Simulation summary

The (10-11) surface plane of SrZn2 in P6/mmm (14.2 Å film) was studied in MVS, where its calculated energy gap equals 0.0 eV.

The (110) surface of FrInO2 in I-42d (20.2 Å film) was studied in hybrid DFT (HSE06), where its calculated energy gap equals 2.8 eV.

Within HSE12s, the (100) surface plane of FrNa2P in Pmmn (9.9 Å film) is found to have a calculated energy gap of 0.5 eV.

The (0001) surface plane of Ni2ZnAl2 in P-3m1 (9.7 Å film) was studied in DFT (PBEsol), where its calculated energy gap equals 0.0 eV.

The (11-20) surface plane of Pd2AsTe in P-6m2 (7.9 Å film) was studied in HSEsol, where its calculated energy gap equals 0.0 eV.

Within GW (G0W0 from PBEsol), the (010) surface of Sr6SeTe5 in C2/m (13.9 Å film) is found to have a calculated energy gap of 3.0 eV.

The (001) surface of FeAl in Imma (12.2 Å film) was studied in hybrid DFT (HSE06), where its calculated energy gap equals 0.0 eV. Experiment gives bulk FeAl (Pm-3m) a band gap of 0 eV (metallic, no gap).

Within DFT (r2SCAN), In5N2P3 in Cm is found to have a calculated energy gap of 0.0 eV.

Within HISS+SOC, the (101) surface plane of Sc3Ir2Sn in P4/mmm (9.0 Å film) is found to have a calculated energy gap of 0.0 eV.

Within DFT (r2SCAN), the (10-10) surface plane of Zr2MoB6 in P6/mmm (13.9 Å film) is found to have a calculated energy gap of 0.0 eV.

The (100) surface plane of HfNiGe2 in P4/nmm (7.6 Å film) was studied in HISS+SOC, where its calculated energy gap equals 0.0 eV.

The (100) surface plane of PrCu9Cd2 in P4/mbm (8.3 Å film) was studied in DFT (PBEsol), where its calculated energy gap equals 0.0 eV.

A film, in (010) orientation, of V3WRu2 (about 13 Å thick ({110} on the underlying cubic axes), with Co for the outermost Ru) was studied in hybrid DFT (HSE06), where its calculated energy gap equals 0.0 eV.

Within hybrid DFT (HSE06), Ta5NbMo6 in Immm is found to have a calculated energy gap of 0.0 eV.

Within rev-vdW-DF2, a freestanding sheet of ZrS2Br2 in P-1 (1 layer) is found to have a calculated energy gap of 1.6 eV.

Within hybrid DFT (HSE06), the (110) surface plane of MgMnF4 in C2/c (9.2 Å film) is found to have a calculated energy gap of 5.2 eV.

Within DFT (r2SCAN), the (001) surface plane of Mg2Pd2Ga3 in C2/m (6.2 Å film) is found to have a calculated energy gap of 0.0 eV.

The (100) surface plane of CaAuBi2 in P4/nmm (11.7 Å film) was studied in HISS, where its calculated energy gap equals 0.0 eV.

Within optB88-vdW, RuInO4 in P2/c (remark: not the ground state) is found to have a calculated energy gap of 0.0 eV.

Within hybrid DFT (HSE06), ZrPtPdIn in F-43m is found to have a calculated energy gap of 0.0 eV.

The (110) surface plane of Rh2ZnGe in P4/mmm (4.2 Å film) was studied in DFT-LDA, where its calculated energy gap equals 0.0 eV.

Within hybrid DFT (HSE06), Pb2CN2Cl2 in C2/m is found to have a calculated energy gap of 3.3 eV.

The (010) surface plane of Ru3CuAl6 in Amm2 (8.7 Å film) was studied in hybrid DFT (HSE06), where its calculated energy gap equals 0.0 eV.

Within HSE12, LaTl5Te4 in C2/m is found to have a calculated energy gap of 1.5 eV.